Simulation summary

Within HSE06, SrSe (space group R3m) is found to have a computed electronic band gap of 3.20 eV. As measured, SrSe (phase not stated) has a band gap of 3.81 eV (2 K, indirect, X-Γ).
Within r2SCAN+rVV10+SOC, Rh7Ga (space group Fm-3m) (uniaxial ε_[001] = +2.4%, ε⊥ = 0) is found to have a computed electronic band gap of 0.00 eV.
Within r2SCAN+rVV10, SrVAsO6 (space group P312) is found to have a computed electronic band gap of 1.96 eV.
ordered GaP0.25As0.5Sb0.25 (space group P-42m) (lattice parameters set to Al4PAs2Sb values) was studied in PBEsol (remark: doubtful: the gap is so narrow that the bands may be crossed or inverted), where its computed electronic band gap equals 0.05 eV.
AuLi2PSe4 (space group I-42m) was studied in HSE06, where its computed electronic band gap equals 1.76 eV.
Al4As3Bi (space group P-43m) (on the lattice of Ga4As3Bi) was studied in HSE06, where its computed electronic band gap equals 1.00 eV.
Within r²SCAN, Ni5GeSn (space group P4/mmm) is found to have a computed electronic band gap of 0.00 eV.
Within GW (G0W0 from r2SCAN), Ba2AuAs (space group Fm-3m) is found to have a computed electronic band gap of 1.01 eV.
Within MS-PBEl, ordered In0.625Al0.375P0.5Sb0.5 (space group R3m) is found to have a computed electronic band gap of 0.00 eV.
Bi2Se2Te (space group Cm) was studied in HSE06+D3(BJ), where its computed electronic band gap equals 0.51 eV. As measured, Bi2Se2Te (alloy, R-3m) has a band gap of 0.25 eV (ARPES at 10-80 K).
W2IrCu (space group Cmmm) was studied in HSE06, where its computed electronic band gap equals 0.00 eV.
ordered Mg0.125Zn0.875O (space group P3m1) was studied in HSE06, where its computed electronic band gap equals 2.82 eV.
Within LDA, Ag4Au4Ge (space group I4/mmm) is found to have a computed electronic band gap of 0.00 eV.
ordered PbHg2Se1.5S1.5 (space group P1) (biaxially strained by +2% in the (001) plane) was studied in HSE06, where its computed electronic band gap equals 1.90 eV.
Within r2SCAN+D3(BJ), KCuSe (space group P63/mmc) is found to have a computed electronic band gap of 0.53 eV.
Within MN15-L, Hf2MnRh (space group P4/mmm) is found to have a computed electronic band gap of 0.00 eV.